Compound & Symmetry & System & Method & Remark & Result & observed \\
\hline
half-Heusler CoMnSb & - & - & r²SCAN & doubtful & mean density of states in a window of roughly ±0.2 eV centred on E$_{F}$ 0.645 states/eV per atom; mean carrier speed at the Fermi energy 3.425 10⁵ m/s; spin polarisation in the vicinity of the Fermi level 63.54 %; maximum local spin moment 3.754 Bohr magnetons & - \\
In2O & Pn-3m & - & MS2 & - & mean density of states in a window of roughly ±0.2 eV centred on E$_{F}$ 0.516 states/eV per atom & - \\
ScNbO$_{4}$ (scandium niobium oxide) & Cmmm, orthorhombic & +4.5% shear strain between [001] and [100] & PBE & - & calculated direct gap E$_{g}$,dir 2.197 eV & unstrained ScNbO4 (monoclinic wolframite-type, P2/c): band gap = 4.8 eV (powder, UV-vis diffuse reflectance) \\
In$_{8}$PAs$_{7}$ & Pm, monoclinic & - & HSE06 & - & calculated direct gap E$_{g}$,dir 0.267 eV & - \\
GaAlN2 & Cm & -2.4% biaxial strain in the (100) plane & HSE06@PBE & - & calculated direct gap E$_{g}$,dir 4.284 eV & - \\
LiC12 & P6/mmm & +1.2% uniaxial strain along [1-100] & PBE+D3(BJ) & - & ⟨ε$_{⊥}$⟩ -0.002 % & - \\
TaNb$_{2}$P$_{3}$ (tantalum niobium phosphide) & P$\bar{3}$m1, trigonal & - & PBE & - & mean atomic volume 16.3 Å^3/atom & - \\
Ni$_{2}$Pt$_{2}$Co$_{2}$FeMn & P4/mmm, tetragonal & -1.2% biaxial strain in the (001) plane & r²SCAN & - & mean density of states in a window of roughly ±0.4 eV centred on E$_{F}$ 0.706 states/eV per atom; spin polarisation in the vicinity of the Fermi level -48.34 %; maximum local spin moment 3.646 Bohr magnetons & - \\
InBiS$_{2}$ (indium bismuth sulfide) & P3m1, trigonal & - & r²SCAN & - & calculated direct gap E$_{g}$,dir 1.870 eV & - \\
NbTaZr$_{2}$S$_{4}$Se$_{4}$ & - & nanosheet, +1.5% biaxial strain in its plane & r²SCAN & - & calculated bandgap energy 0.00 eV & - \\
intermetallic TiPd$_{5}$ & F$\bar{4}$3m, cubic & - & PBEsol & - & mean atomic volume 15.4 Å^3/atom & - \\
cubic BaTiO3 & Pm-3m & - & PBEsol & - & relative permittivity ε$_{r}$ (electronic contribution, averaged over directions) 6.788; directionally averaged long-wavelength refractive index 2.605; birefringence (n$_{e}$ − n$_{o}$) 0.000 & refractive index = 2.4 (cubic perovskite, single crystal); BaTiO3 (P4mm): electronic permittivity = 5.8 (square of refractive index); BaTiO3 (phase not stated): size of the birefringence = 0.056 (single crystal, at 546 nm, flux-grown, ferroelectric phase) \\
ZrTiGe$_{2}$ (zirconium titanium germanide) & R$\bar{3}$m, rhombohedral & +0.8% uniaxial strain along [0001] & rev-vdW-DF2 & - & mean density of states in a window of roughly ±0.2 eV centred on E$_{F}$ 0.280 states/eV per atom; strain-induced change in total energy 0.216 meV/atom; uniaxial stress (+ tensile, − compressive) 0.331 GPa & - \\
In2PSb & P3m1 & P3m1 order with 25% unlike pairs & r²SCAN & - & a-axis length 4.395 angstrom; c-axis lattice parameter 14.50 angstrom; theoretical density 5.235 g/cc; mean nearest-neighbour distance 2.653 angstrom & - \\
HgZnSe$_{2}$ (mercury zinc selenide) & P3m1, trigonal & - & HSE06+D3(BJ) & - & calculated direct gap E$_{g}$,dir 0.818 eV & - \\
MgZnO$_{2}$ (magnesium zinc oxide) & R$\bar{3}$m, rhombohedral & -0.75% biaxial strain in the (0001) plane & rigid-ion Morse (force field) & - & strain-induced change in total energy 1.239 meV/atom; average in-plane stress (tensile positive) -2.876 GPa & - \\
MnFeCo & P3m1 & +2.4% uniaxial strain along [11-20], other dimensions held & MEAM (force field) & - & strain-induced change in total energy 5.165 meV/atom; uniaxial stress (+ tensile, − compressive) 5.687 GPa & - \\
Hg3SSeTe & P3m1 & (0001) plane strained biaxially by +1.6% & PBE & - & (0001) out-of-plane strain -1.189 % & - \\
Y2PtZn & P4/mmm & - & PBE & - & mean atomic volume 22.2 Å^3/atom & - \\
Mn$_{2}$ZrTiO$_{6}$ (manganese zirconium titanium oxide) & R3, rhombohedral & +2.4% biaxial strain in the (0001) plane & PBEsol & not the ground state & calculated bandgap energy 0.47 eV & - \\
TiO$_{2}$-II & - & +1.5% biaxial strain in the (010) plane & PBE & - & hole eff. mass (directional harmonic avg.) 1.727 m_0; strain-induced change in total energy 4.911 meV/atom; average in-plane stress (tensile positive) 5.236 GPa & unstrained TiO2 (anatase, I41/amd): hole mass = 0.8 m_e (298 K) \\
TiVGe$_{2}$ (titanium vanadium germanide) & R$\bar{3}$m, rhombohedral & - & WC & - & mean density of states in a window of roughly ±0.2 eV centred on E$_{F}$ 0.783 states/eV per atom; mean carrier speed at the Fermi energy 2.493 10⁵ m/s & - \\
Bi5SbSe9 & - & sheet & r2SCAN+D4 & - & calculated bandgap energy 1.03 eV & - \\
Sr2ZrRuO6 & P4/mmm & started as P4/mmm & r²SCAN & doubtful: it includes the strain energy of another functional's geometry & formation energy per atom -2.77 eV atom⁻¹ & - \\
CsMn$_{2}$B$_{2}$ (cesium manganese boride) & I4/mmm, tetragonal & - & MACE-MPA-0 (machine-learned potential) & - & lowest ω$_{opt}$(Γ) (< 0 if imaginary) 37.99 cm⁻¹ & - \\
AuCoAs$_{2}$ (gold cobalt arsenide) & P$\bar{3}$m1, trigonal & - & PBE & - & a-axis length 3.846 angstrom; c-axis lattice parameter 5.326 angstrom; theoretical density 9.876 g/cc; mean nearest-neighbour distance 2.489 angstrom; minimum first-shell distance around Co 2.431 angstrom; longest Co bond length in the first coordination shell 2.663 angstrom & - \\
Mn3ZnTe4 & P-43m & - & PET-OMat-S (machine-learned potential) & - & incompressibility 41 GPa & - \\
Sn & P6$_{3}$/mmc, hexagonal & - & PBEsol & without LO-TO splitting & top zone-centre optical mode 188 cm⁻¹ & Sn (β-Sn, I41/amd): highest zone-centre phonon = 126.6 cm⁻¹ (Γ5 mode, zero-pressure value of fit to pressure data, Raman spectroscopy) \\
intermetallic PdAu$_{3}$Sn & P3m1, trigonal & - & r²SCAN & - & mean density of states in a window of roughly ±0.2 eV centred on E$_{F}$ 0.400 states/eV per atom & - \\
CaIrO3 & Cmcm & at 4 GPa & PBE & - & spin polarisation in the vicinity of the Fermi level -11.69 % & - \\
Cd$_{6}$B$_{2}$C$_{3}$O$_{3}$ & Pmm2, orthorhombic & - & LDA & - & formation energy per atom 0.11 eV atom⁻¹ & - \\
Pt$_{4}$GeSi$_{3}$ & Pm, monoclinic & - & PET-MAD-S 1.6 (machine-learned potential) & without LO-TO splitting & top zone-centre optical mode 376 cm⁻¹ & - \\